Calculated properties

We ran PBEsol+D3(BJ) on a (1 0 0)-oriented surface of β-Ga₂O₃ (17.9 Å film) and found that its ionization potential (IP) is 7.05 eV. We ran DFT-PBEsol on InAl₃As₄ (indium aluminum arsenide) [I4/mmm] and found that its unit cell dimension a is 5.371 Å and its c-axis length is 10.74 Å. When a neutral vacant Ti site (site 3 of 3) in ZrTi₃Si₄ (zirconium titanium silicide) [Pm] (32-atom cell) is calculated with DFT-PBEsol, the density of states within about 0.4 eV of the Fermi energy is 0.468 states/eV per atom. We ran HSE03 on Mg₂HfSnO₆ (magnesium hafnium tin oxide) [R3] and found that its computed bandgap is 5.36 eV. When a (0001)-oriented surface of low quartz (SiO₂) (5.5 Å film) is calculated with HSE06@PBE, the computed smallest direct gap is 5.441 eV. Experiment gives bulk SiO2 (P42/mnm) an optical gap of 8.75 eV (single crystal, 290 K, optical absorption threshold). When a sheet of Al3BN4 is calculated with revPBE, the ionization potential (IP) is 5.41 eV. When a neutral vacant Cd site (site 2 of 5) in Cd₅STe₄ [Cm] (30-atom cell, from the pure elements) is calculated with DFT (r2SCAN), the formation energy is 3.18 eV. When 6R-TaS₂ [R3m] is calculated with r²SCAN+SOC, the density of states within about 0.4 eV of the Fermi energy is 0.503 states/eV per atom. We ran HSE06@PBE on a 2D slab of orthorhombic SnSe [Pnma] (1 layer) (remark: doubtful: the k-points may have missed a band edge, or a crossing of bands) and found that its electron affinity (EA) is 3.14 eV. Experiment gives SnSe (orthorhombic (GeS-type, Pnma)) an electron affinity of 4.03 eV ((100) face, photoemission plus optical absorption). We ran DFT-PBEsol on Cd incorporated on the In sublattice in zinc-blende InSb (1 in 16) (remark: doubtful) and found that its energy of substitution is 0.36 eV. When a (112̄0)-oriented surface of In₂BPSb₂ [P3m1] (8.4 Å film) is calculated with DFT-PBE, the electron affinity (EA) is 4.23 eV. We ran DFT-PBE on Mn incorporated on the W sublattice in MoWGe₂Si₂ [P4mm] (1 in 4) and found that its energy of substitution is 0.37 eV. We ran DFT-PBEsol on P substituting for Si in diamond cubic Si [Fd-3m] (1 in 54) and found that its energy of substitution is 0.12 eV. When Ru incorporated on the Nb sublattice in NbVAs₂Cl₂ [P2/m] (1 in 4) is calculated with MACE-MPA-0 (machine-learned potential), the energy of substitution is 1.19 eV. When the (110) surface of ZnCdO2 [P4/mmm] (11.5 Å film) is calculated with DFT (r2SCAN), the ionization potential (IP) is 4.59 eV. We ran PBE+D3 on a neutral vacant Al site in In₃AlP₂As₂ [Pm] (32-atom cell) (remark: doubtful: the moment doesn't fit the electron count, so bands are partly filled on this k-mesh) and found that its total magnetic moment per cell is 0.795 μ_B and its highest spin magnetic moment among all atomic sites is 0.151 μ_B. When Sn₂Si₃Ge₅C₁₀ [C2] is calculated with DFT (LDA), the computed bandgap is 1.21 eV. We ran DFT-PBEsol on CuPt-type AgPt and found that its density of states within about 0.2 eV of the Fermi energy is 0.401 states/eV per atom and its average electron speed at the Fermi level is 8.385 10⁵ m/s. We ran optB88-vdW on O incorporated on the N sublattice (site 3 of 3) in Hf₃Zr₂N₅ (hafnium zirconium nitride) [C2/m] (20% O) and found that its density of states within about 0.4 eV of the Fermi energy is 0.334 states/eV per atom. When a (1 0 0)-oriented surface of TeSe [C2] (5.6 Å film) is calculated with DFT-PBEsol, the avg. NN distance rNN is 2.771 Å, the height difference between the highest and lowest nuclei in the film is 3.347 Å and the shortest interatomic contact is 2.679 Å. We ran SevenNet-0 (machine-learned potential) on LaGaSe3 [R3c] and found that its formation energy from the elements is -1.19 eV atom⁻¹. We ran SevenNet-0 (machine-learned potential) on S incorporated on the C sublattice in TaTiCN [R3m] (1 in 7) and found that its energy of substitution is 0.34 eV. When a 2D slab of CuHFCl [R3m] (2 layers) is calculated with SevenNet-l3i5+D3(BJ) (machine-learned potential), the cleavage energy is 0.58 J/m2. When Nb₂CAl [R3̄m] is calculated with DFT-PBEsol, the density of states within about 0.4 eV of the Fermi energy is 0.553 states/eV per atom.